First-principles data

Experiment gives unstrained SiO2 (P3121) a volume of 12.62 Å³/atom (diffraction).
Task: estimate the PBE+D3(BJ) result for orthorhombic silica (SiO2) (space group Pna2_1) (+3.6% uniaxial strain along [001]).
Answer: cell volume per atom 14.9 Å³ per atom

Q: What does DFT (LDA) give for trigonal ordered Mg0.5Zn0.5O (space group P3m1)?
A: The unit-cell parameter a is 3.227 Å, the c-axis length is 15.26 Å, the density ρ is 4.405 g cm⁻³, the mean distance to the closest neighbouring atom is 1.951 Å, the minimum first-shell distance around Zn is 1.953 Å and the longest Zn–X distance (X = first-shell neighbor) is 1.969 Å.

Task: estimate the PBE+D3(BJ) result for hexagonal ordered NbS1.5Se0.5 (space group P-6m2) (P-6m2 order with 20% unlike pairs).
Answer: configurational energy relative to the ordered P-6m2 structure containing 15% unlike pairs -4.019 meV atom⁻¹

Task: estimate the SevenNet-0 (machine-learned potential) result for InGaAl2O6 (space group R3) (-0.75% biaxial strain in the (0001) plane).
Answer: cell volume per atom 10.0 Å³ per atom

Q: What does PBE+U give for orthorhombic titanium orthosilicate (TiSiO4) (space group Cmmm)?
A: The cell volume per atom is 9.4 Å³ per atom.

Task: estimate the DFT (LDA) result for MnFe2Pt2Ni7 (space group Pmmm).
Answer: magnetization M 1.18 μ_B/atom

Task: estimate the optB88-vdW result for tetragonal ordered ZnSe0.8Te0.2 (space group I-4m2).
Answer: formation energy -0.68 eV per atom

Task: estimate the DFT (LDA) result for InBP2 (space group R3m).
Answer: formation energy 0.13 eV per atom

Task: estimate the DFT-PBEsol result for trigonal lanthanum lutetium oxide (LaLuO3) (space group P3m1) (+2% biaxial strain in the (0001) plane, other dimensions held).
Answer: frequency of the lowest Γ-point optical mode (negative values denote imaginary frequencies) 93.21 cm⁻¹, average ε_∞ 4.748, polarization-averaged long-wavelength refractive index 2.179 and birefringence (n_e − n_o) -0.027

Q: What does revPBE+D3(BJ) give for hexagonal ordered Hg0.75Cd0.25 (space group P6_3/mmc)?
A: The cell volume per atom is 23.0 Å³ per atom.

Q: What does PET-OMat-S (machine-learned potential) give for trigonal Ti2InS3 (space group P-3m1)?
A: The elastic tensor component C11 is 100.9 GPa, the elastic tensor component C12 is 30.51 GPa, the elastic tensor component C13 is 23.10 GPa, the elastic tensor component C33 is 46.55 GPa and the elastic tensor component C44 is -8.19 GPa.

Q: What does MACE-MPA-0 (machine-learned potential) give for tetragonal Sr3Hf2TaO9 (space group P4/mmm)?
A: The bulk modulus B is 167 GPa.

Task: estimate the PET-MAD-S 1.6 (machine-learned potential) result for stannite Cu2HgSiTe4 (space group I-42m).
Answer: cell volume per atom 28.1 Å³ per atom

Q: What does PBE+D3(BJ) give for monoclinic ZrPtS4 (space group P2/m) (-4.5% uniaxial strain along [010]) (remark: doubtful)?
A: The CBM effective mass is 0.35 m₀.

Q: What does DFT-r2SCAN give for gallium-II (space group I-43d) (+0.5% biaxial strain in the (111) plane) (remark: doubtful)?
A: The minimum first-shell distance around Ga is 2.776 Å and the longest Ga–X distance (X = first-shell neighbor) is 2.830 Å.

Q: What does DFT-PBE give for trigonal PbSi5C5Sn (space group P3m1) (remark: doubtful: it includes the strain energy of another functional's geometry)?
A: The formation energy is 0.26 eV per atom.

Q: What does MACE-MPA-0 (machine-learned potential) give for a freestanding sheet of lead selenide (PbSe) (+2% biaxial strain in its plane) (remark: without LO-TO splitting)?
A: The highest-frequency Γ mode without LO–TO splitting is 168 cm⁻¹.

Measurements on unstrained CaTiO3 (orthorhombic perovskite, Pnma) find a smallest direct gap of 3.5 eV (Gamma-Gamma, approximate).
Task: estimate the DFT-r2SCAN result for orthorhombic calcium titanate (CaTiO3) (space group Imma) (on the lattice of SrTiO3).
Answer: calculated minimum direct band gap 2.522 eV

When Li2CO3 (C2/c) is measured, the volume is 9.88 Å³/atom (diffraction).
Task: estimate the PET-OMat-S (machine-learned potential) result for Li2CO3 (space group C2/c).
Answer: cell volume per atom 9.1 Å³ per atom

Q: What does DFT-PBEsol give for Y2ScGaO6 (space group R3)?
A: The formation energy is -3.15 eV per atom.

Task: estimate the DFT-r2SCAN result for Sr2HfNbO6 (space group I4/m) (-0.75% biaxial strain in the (100) plane).
Answer: c-axis length 8.136 Å, density ρ 6.804 g cm⁻³, mean distance to the closest neighbouring atom 2.147 Å, minimum first-shell distance around Hf 2.052 Å, longest Hf–X distance (X = first-shell neighbor) 2.066 Å and lattice strain Δd/d_0 of the (100) planes 0.635 %

Q: What does DFT-PBEsol give for trigonal Sc2GaN3 (space group P-3m1) (+0.5% biaxial strain in the (0001) plane)?
A: The static dielectric constant κ is 47.3.

Q: What does DFT-PBE give for tetragonal manganese niobate (MnNb2O6) (space group P4_2/mnm) (+1.6% uniaxial strain along [110])?
A: The magnetization M is 0.56 μ_B/atom.

Task: estimate the DFT-PBE result for trigonal ordered AlP0.5As0.5 (space group P3m1) (+3.6% biaxial strain in the (0001) plane).
Answer: lattice strain Δd/d_0 of the (0001) planes -1.537 %

Q: What does DFT-PBEsol give for trigonal HfTiNbN3 (space group P-3m1) (-3% uniaxial strain along [0001])?
A: The D(E) averaged from about 0.4 eV below to about 0.4 eV above E_F is 0.388 states/eV per atom, the E_strain is 8.880 meV atom⁻¹ and the stress along the uniaxial loading direction (positive for tension) is -9.576 GPa.

Q: What does MACE-MPA-0 (machine-learned potential) give for Al5Co3 (space group Im-3m)?
A: The bulk modulus B is 156 GPa.

Q: What does DFT-PBE give for TiMoSeS (space group P3m1) (+1.5% uniaxial strain along [11-20])?
A: The calculated energy band gap is 0.00 eV.

Q: What does DFT-r2SCAN give for cubic SrCaNbZrO6 (space group F-43m)?
A: The D(E) averaged from about 0.2 eV below to about 0.2 eV above E_F is 0.213 states/eV per atom.

As measured, unstrained CdF2 (Fm-3m) has a highest zone-centre phonon of 315 cm⁻¹ (300 K, Raman scattering).
Task: estimate the DFT-PBEsol result for fluorite CdF2 (space group Fm-3m) (-3% uniaxial strain along [110]) (remark: without LO-TO splitting).
Answer: highest-frequency Γ mode without LO–TO splitting 311 cm⁻¹

Task: estimate the DFT-PBE result for orthorhombic ordered Sn0.5Ge0.5O2 (space group Cmmm) (+0.75% uniaxial strain along [010]) (remark: without LO-TO splitting).
Answer: highest-frequency Γ mode without LO–TO splitting 736 cm⁻¹

Q: What does PET-MAD-S 1.6+D3(BJ) (machine-learned potential) give for Al4P3Sb (space group Amm2)?
A: The formation energy is -0.52 eV per atom.

Q: What does DFT-PBE give for tetragonal PbHfO2S (space group P4/mmm)?
A: The CBM effective mass is 0.18 m₀.